Computed values

## AuFePd₄ [Pmmm, orthorhombic], ↑↓↑↓ spin order
HSE06 hybrid DFT results
maximum atom-resolved spin moment: 3.794 μ_B
energy relative to the FM-initialized state: 134.0 meV per Fe atom

## CuFeO2 [C2/m]
LDA+U results
maximum atom-resolved spin moment: 4.122 μ_B
lab value: ordered moment 4.17 μB (for Fe, 4 K, neutron powder diffraction)

## CrB2 [Cmmm], spins parallel
DFT (PBEsol) results
maximum atom-resolved spin moment: 0.728 μ_B
D(E) averaged from about 0.4 eV below to about 0.4 eV above E_F: 0.743 states/eV per atom
spin polarization P close to the Fermi level: 44.52 %
lab value: CrB2 (P6/mmm): ordered moment 0.5 μB (for Cr, in a cycloidal order, by neutron scattering, on a very thin sample)

## CaCu₃O₄ [Cmmm, orthorhombic], uniaxially strained by -0.5% along [010]
r2SCAN+D3(BJ) results
maximum atom-resolved spin moment: 0.572 μ_B

## ZrMnO4 [P21/c]
LAK results
maximum atom-resolved spin moment: 2.860 μ_B

## Co₃Sc₂Zr [P4/mmm, tetragonal]
vdW-DF-cx results
maximum atom-resolved spin moment: 0.377 μ_B

## Br₆CdCrK [P312, trigonal], +0.5% equibiaxial strain in (0001)
DD-PBE0 results
maximum atom-resolved spin moment: 3.051 μ_B

## CrH₆Li₃ [C2/m, monoclinic]
DFT-LDA results
maximum atom-resolved spin moment: 2.614 μ_B

## manganese(III) iodide [P6₃/mcm, hexagonal], parallel spins
BEEF-vdW results
maximum atom-resolved spin moment: 3.887 μ_B

## TiAlO3 [Pnma]
HSE06 hybrid DFT results
maximum atom-resolved spin moment: 0.911 μ_B

## Rb2AgCrI6 [P-3m1], spins ferromagnetic
rMGGAC results
maximum atom-resolved spin moment: 3.207 μ_B

## nickel tungsten oxide [P2/c, monoclinic], P = 8 GPa
sX-LDA results
maximum atom-resolved spin moment: 1.803 μ_B
lab value: NiWO4 (P2/c) at ambient pressure: ordered moment 2.25 μB (single crystal, for Ni, single-crystal neutron diffraction)

## LaMn₂NSi [Cmcm, orthorhombic]
DFT (PBEsol) results
maximum atom-resolved spin moment: 1.969 μ_B

## BaCoO₈SSe [Cm, monoclinic], uud spin arrangement
BEEF-vdW results
maximum atom-resolved spin moment: 2.620 μ_B

## Co2Pt [C2/m], spins up-down-up-down
r2SCAN meta-GGA results
maximum atom-resolved spin moment: 1.878 μ_B

## Cu₄NpO₅ [I4/m, tetragonal]
PBEsol+SOC results
maximum atom-resolved spin moment: 1.667 μ_B
magnitude of the largest atomic orbital magnetic moment: 1.179 μ_B

## F₆OsSr [R3̄, rhombohedral], lattice fixed to that of BaOsF₆
r2SCAN-L results
maximum atom-resolved spin moment: 1.568 μ_B

## beta-oxygen (O), +1% equibiaxial strain in (0001)
rVV10 results
maximum atom-resolved spin moment: 0.646 μ_B
E(ε) − E(0): 0.111 meV atom⁻¹
mean biaxial stress (tension positive): 0.098 GPa

## Ir₂MnTa [P4/mmm, tetragonal], uud spin arrangement
OFR2 results
maximum atom-resolved spin moment: 2.237 μ_B

## CrI₆Mn₂ [C2/m, monoclinic], (001)-plane biaxial strain: +1%, cell clamped out of plane
r2SCAN+rVV10 results
maximum atom-resolved spin moment: 4.487 μ_B
E(ε) − E(0): 1.293 meV atom⁻¹
mean biaxial stress (tension positive): 0.664 GPa

## bismuth iron oxide [P4mm, tetragonal], uniaxial ε_[110] = +2.4%, ε_⊥ = 0
rev-vdW-DF2 results
maximum atom-resolved spin moment: 3.685 μ_B
E(ε) − E(0): 4.563 meV atom⁻¹
tension-positive uniaxial stress: 4.933 GPa
lab value: unstrained BiFeO3 (R3c): ordered moment 3.75 μB (for Fe)

## sodium manganese(III) oxide [P2/c, monoclinic]
HSE06 hybrid DFT results
maximum atom-resolved spin moment: 3.715 μ_B
lab value: NaMnO2 (C2/m): ordered moment 2.92 μB (for Mn)

## CrF₆Hf [I4/mmm, tetragonal], P = 6 GPa
HSE06 hybrid DFT results
maximum atom-resolved spin moment: 3.068 μ_B

## CHo₂N₂O₂ [P3̄m1, trigonal]
r2SCAN meta-GGA results
maximum atom-resolved spin moment: 3.930 μ_B

## S₆SnTiV [P3̄1c, trigonal]
MS-PBEl results
maximum atom-resolved spin moment: 1.166 μ_B

## S₈TiV₂W [Pmm2, orthorhombic]
HISS results
maximum atom-resolved spin moment: 1.242 μ_B

## NiO₃Sc [Pnma, orthorhombic]
HSE06 hybrid DFT results
maximum atom-resolved spin moment: 1.009 μ_B

## cobalt(II) niobate [P4₂/mnm, tetragonal]
optB86b-vdW+U results
maximum atom-resolved spin moment: 2.707 μ_B

## Mn₂Pb₃Se₃Te₂ [R3̄m, rhombohedral]
HSE06 hybrid DFT results
maximum atom-resolved spin moment: 4.573 μ_B

## FrMnP [P4/nmm, tetragonal]
DFT (PBEsol) results
maximum atom-resolved spin moment: 2.762 μ_B

## Li2ZnNiF7 [Ima2]
PBE+U results
maximum atom-resolved spin moment: 2.310 μ_B

## Nd2FeCoO6 [P4/mmm], at 10 GPa
DFT (PBEsol) results
maximum atom-resolved spin moment: 2.907 μ_B